As measured, Ca2Sb2O7 (orthorhombic, Imma) has a band gap of 4.5 eV (powder, UV-vis diffuse reflectance). According to r2SCAN, Ca2Sb2O7 [Fd-3m] (remark: doubtful) has a calculated max. energy gap near EF of 0.566 eV and a calculated electronic gap between occupied and empty levels of 0.566 eV. At the N12-SX level, SrPdPt2O6 [Cmmm] shows a calculated max. energy gap near EF of 1.706 eV and a calculated electronic gap between occupied and empty levels of 1.706 eV. Experiment gives MoS1.5Se0.5 (alloy, P63/mmc) an optical gap of 1.79 eV (1 layer, photoluminescence). According to r2SCAN+D3(BJ), a neutral Se antisite on the S site (site 2 of 3) in ordered MoS1.5Se0.5 [Pmc2_1] (24-atom host supercell) has a calculated max. energy gap near EF of 0.936 eV and a calculated electronic gap between occupied and empty levels of 0.936 eV. According to SOGGA, a substitutional Mo impurity at the Ta site in ScGe2TaO8 [I-4] (sublattice concentration 1/4) (remark: doubtful) has a calculated max. energy gap near EF of 1.664 eV. According to r2SCANh, KPtO6I [P312] has a calculated max. energy gap near EF of 3.527 eV and a calculated electronic gap between occupied and empty levels of 3.527 eV. According to HSE06, As substituting for Te in Cs2Mn3Te4 [Ibam] (1 in 16) (remark: not the ground state) has a calculated max. energy gap near EF of 1.139 eV, a total spin magnetic moment of the cell of 59 μB and a maximum site-projected spin moment of 4.516 μB. According to r2SCAN, a substitutional Ti impurity at the Sb site in KB2SbO6 [R-3] (sublattice concentration 1/4) has a calculated max. energy gap near EF of 3.519 eV and a calculated electronic gap between occupied and empty levels of 0.104 eV. At the PBEsol level, a neutral Cs vacancy (next to 6 F) in Cs4HF3 [Pm-3m] (32-atom host supercell) (remark: doubtful: the moment doesn't fit the electron count, so bands are partly filled on this k-mesh) shows a calculated max. energy gap near EF of 3.446 eV and a calculated electronic gap between occupied and empty levels of 0.000 eV. At the DD-RSH-CAM level, AgGeAsO5 [C2/c] shows a calculated max. energy gap near EF of 4.077 eV and a calculated electronic gap between occupied and empty levels of 4.077 eV. According to HSE06, BaYCuSe3 [Cmcm] has a calculated max. energy gap near EF of 1.834 eV and a calculated electronic gap between occupied and empty levels of 1.834 eV. According to HSE06+D3(BJ), InGa2TeSe2 [P3m1] has a calculated max. energy gap near EF of 0.908 eV and a calculated electronic gap between occupied and empty levels of 0.908 eV. In the lab, undoped MgGeP2 (sphalerite, F-43m) shows a band gap of 2.0 eV. According to M06-SX, Pt substituting for Mg in MgGeP2 [I-42d] (1 in 8) (remark: doubtful) has a calculated max. energy gap near EF of 0.962 eV. According to TASK, a substitutional As impurity at the S site (next to 1 Cd and 3 Mg) in MgCd2S2Te [P3m1] (sublattice concentration 1/18) has a calculated max. energy gap near EF of 1.799 eV and a calculated electronic gap between occupied and empty levels of 0.000 eV. At the revM11 level, a substitutional Pb impurity at the Sc site in Y2ScAlO6 [R-3] (sublattice concentration 1/4) (remark: doubtful) shows a calculated max. energy gap near EF of 6.167 eV. Experiment gives MgZn2O3 (alloy, P63mc) a band gap of 3.99 eV (film, optical transmission). At the GW (G0W0 from HSE06) level, a substitutional Cd impurity at the Zn site (site 2 of 2) in MgZn2O3 [P2_1/m] (sublattice concentration 1/8) shows a calculated max. energy gap near EF of 3.941 eV and a calculated electronic gap between occupied and empty levels of 3.941 eV. At the HSE06 level, a neutral In vacancy (site 1 of 3) in In3Ga4AlAs8 [Cm] (32-atom host supercell) shows a calculated max. energy gap near EF of 0.692 eV and a calculated electronic gap between occupied and empty levels of 0.000 eV.